rutile tin dioxide (P42/mnm, #136), (001) facet, 6.4 Å film by DFT (PBEsol) → γ_surf 1.84 J/m2
hexagonal Au5K (P6/mmm, #191) by DFT (PBE) → DOS near EF (about ±0.4 eV) 0.227 states/eV per atom
AlN (F-43m), (110) surface, 18.6 Å film by r2SCAN meta-GGA → conduction band minimum below the vacuum level 2.50 eV [measured: AlN (phase not stated): electron affinity 1.9 eV (clean surface, approximate)]
AlBN2, film with its surfaces parallel to the (11-20) planes, about 7 Å thick, with As for the outermost N by DFT (PBE) → conduction band minimum below the vacuum level 3.80 eV
orthorhombic CuBe3O4 (Amm2, #38), N dopant on an O site (NO) (next to 4 Be), 1 in 16 by SevenNet-0 (machine-learned potential) → substitution energy E_sub 4.84 eV
orthorhombic MnPBr (Pca21, #29), (100) facet, 11.7 Å film by DFT (PBE) (remark: not the ground state) → net spin moment 0.83 μB/atom
gallium phosphide, film with its surfaces parallel to the (10-10) planes, about 10 Å thick, with Sb for the outermost P by rSCAN (remark: doubtful) → DOS near EF (about ±0.2 eV) 0.079 states/eV per atom
orthorhombic NbTiB2 (Amm2, #38), Zr dopant on a Ti site (ZrTi), 1 in 7 by r2SCAN meta-GGA → substitution energy E_sub 0.71 eV
trigonal HgCd2S2Se (P3m1, #156) by Stillinger-Weber (force field) → average volume per atom 25.8 Å3/atom
trigonal CuNi2 (P-3m1, #164) by MEAM (force field) → average volume per atom 11.2 Å3/atom
trigonal Si2CGe (P3m1, #156) by RPBE (remark: doubtful) → DOS near EF (about ±0.4 eV) 0.152 states/eV per atom
trigonal Hg2CdSe3 (P3m1, #156) by r2SCAN meta-GGA → calculated E_gap (HOMO-LUMO) 0.000 eV
orthorhombic Fe2MoB4 (Immm, #71), (001) facet, 18.7 Å film by r2SCAN meta-GGA → calculated VBM–CBM gap 0.00 eV
rhombohedral germanium monosulfide (R3m, #160), (11-20) facet, 22.6 Å film by LAK → valence band maximum below the vacuum level 4.53 eV [measured: GeS (orthorhombic (GeS-type, Pnma)): ionisation energy 5.7 eV (photoemission)]
6H-zinc sulfide, (10-10) facet, 10.9 Å film by HSE06@PBE → valence band maximum below the vacuum level 5.87 eV [measured: ZnS (phase not stated): ionisation energy 7.5 eV (photothreshold)]
ilmenite sodium bismuthate by SevenNet-0 (machine-learned potential) → average volume per atom 15.1 Å3/atom [measured: volume 14.31 Å³/atom (diffraction)]